VMnCo4Ga2 [R-3m], R-3m order with 50% unlike pairs by PET-OMat-S (machine-learned potential) => Debye temperature from elastic constants 449.2 K
Ca2TeSe2 [I4/mmm, no. 139] by RPA@r2SCAN => formation enthalpy -1.58 eV atom⁻¹
PSb2Te4 [R-3m, no. 166] by HSE => DOS within ~0.2 eV of EF 0.477 states/eV per atom
Ta5Mo3N8 [Amm2, no. 38] by GGA-PBEsol => bulk elastic modulus 366 GPa
TiV2Cr [Immm, no. 71] by r2SCAN+rVV10 => computed band-gap energy 0.00 eV
Ti3Se2Te4 [P-3m1, no. 164] by HSE06+D3(BJ) => lowest q = 0 optical phonon frequency ν_opt (minus sign if imaginary) 33.79 cm⁻¹
Ca2CrSbO6 [C2/m, no. 12], ↑↑↓ by optB86b-vdW+U => net magnetization 0.10 Bohr magnetons per atom; vs experiment: Ca2CrSbO6 (P21/c): saturation moment per atom 0.236 μB (powder, 5 K, magnetometry)
MgLa2PbO6 [R-3, no. 148] by HSE => computed minimum vertical band gap 4.386 eV, median photon energy hν for optical transitions 9.597 eV